First-principles data

Task: estimate the HSE06 with independent particles, at long wavelengths result for tristrontium aluminate (I4/mmm, no. 139).
Answer: long-wave birefringence by independent particles on HSE06's bands 0.019 and long-wave refractive index by independent particles on HSE06's bands 1.78
In experiments on Sr3Al2O6 (Pa-3), the refractive index is 1.728 (powder, at 589 nm, grain immersion).

Task: estimate the DFT (r2SCAN) result for B₃Zr₂ (Cmcm, no. 63).
Answer: spin polarisation of the current, negative for the minority spin 0.00 %, lowest plasma frequency of any direction 3.41 eV, highest plasma frequency of any direction 5.00 eV, resistivity times mean free path 15.2 10⁻¹⁶ Ω m², resistivity times mean free path, along the best axis 9.9 10⁻¹⁶ Ω m² and resistivity times mean free path, along the worst axis 23.9 10⁻¹⁶ Ω m²

Q: What does DFT (r2SCAN) give for MgAl2S4 (Pnma)?
A: The net moment is 0.00 μB per atom.

Q: What does Boltzmann equation in r2SCAN+U give for dinickel orthosilicate (Fd3̄m, no. 227)?
A: The share of the lattice thermal conductivity that is tunnelling between modes at 300 K by the Boltzmann equation in r2SCAN+U is 1.62 % and the mean width of the phonons, as a share of their frequency, at 300 K by the Boltzmann equation in r2SCAN+U is 0.97 %.

Q: What does r2SCAN+rVV10 give for Cs₂O₂Sn (P1̄, no. 2)?
A: The density is 5.06 g/cm³, the energy above competing phases is -12 meV/atom and the cohesive energy is 3.70 eV/atom.

Task: estimate the Boltzmann equation in r2SCAN+U, with O's mass set to 4 result for spinel nickel orthogermanate (temperature: 300, grain: 50, mass of: O, mass: 4.0) (remark: without scattering by spins).
Answer: mean lattice thermal conductivity at 300 K by the Boltzmann equation in r2SCAN+U, with one element's mass changed 65.96 W/(m K), lattice thermal conductivity in its best direction at 300 K by the Boltzmann equation in r2SCAN+U, with one element's mass changed 65.96 W/(m K), lattice thermal conductivity in its worst direction at 300 K by the Boltzmann equation in r2SCAN+U, with one element's mass changed 65.96 W/(m K), ratio of the best direction's lattice thermal conductivity to the worst's at 300 K by the Boltzmann equation in r2SCAN+U, with one element's mass changed 1.00, mean lattice thermal conductivity with one isotope of each element at 300 K by the Boltzmann equation in r2SCAN+U, with one element's mass changed 80.08 W/(m K) and lattice thermal conductivity along a at 300 K by the Boltzmann equation in r2SCAN+U, with one element's mass changed 65.96 W/(m K)

Q: What does DFT (r2SCAN) give for Mn6AlSi (P4/mmm)?
A: The width of the hyperbolic range of photon energy is 0.00 eV, the chroma C* is 2, the lightness L* is 77, the redness a* is 0.00, the yellowness b* is 2 and the least plasma energy over polarisations is 3.19 eV.

Task: estimate the r2SCAN, from the Fermi surface result for AlPd (P2₁3, no. 198).
Answer: mean plasma frequency 4.18 eV

Task: estimate the DFT (r2SCAN) result for the (21-31) surface of YRu3B2 (P6/mmm).
Answer: work function 3.98 eV

Task: estimate the DFT (r2SCAN) result for the (001) surface of Ca3AgSn3 (C2/m).
Answer: surface energy 0.68 J/m²

Task: estimate the r2SCAN+rVV10 result for FeSiTa (Pnma, no. 62).
Answer: largest atomic moment 2.14 μB, magnetisation 0.00 T, size of the spin polarisation at Fermi level 0.00 % and lead of parallel spins over the best other order -83 meV per magnetic atom

Q: What does Boltzmann equation in r2SCAN+U give for CuFO₄PRa (P2₁2₁2₁, no. 19) (remark: without scattering by spins)?
A: The ratio of the lattice thermal conductivity in r2SCAN+U at 300 K in the best direction to that in the worst is 1.25, the lattice thermal conductivity in r2SCAN+U at 300 K in the worst direction is 1.57 W/(m K) and the mean lattice thermal conductivity at 300 K by the Boltzmann equation in r2SCAN+U is 1.77 W/(m K).

Q: What does perturbation theory (r2SCAN) give for AlLa₃Te₆ (Cmc2₁, no. 36)?
A: The electronic permittivity, as AMSET was given it is 8.0.

Q: What does DFT (r2SCAN) give for indium(II) sulfide (P6₃/mmc, no. 194)?
A: The calculated band gap is 1.34 eV.
When InS (orthorhombic, Pnnm) is measured, the band gap is 1.9 eV.

Task: estimate the DFT (r2SCAN) result for BLaS₃ (Pna2₁, no. 33).
Answer: density 3.84 g/cm³, energy above competing phases -51 meV/atom and cohesive energy 5.34 eV/atom

Task: estimate the DFT (r2SCAN) result for the (100) surface of Ag₃Cd₂ (Fdd2, no. 43).
Answer: work function 4.38 eV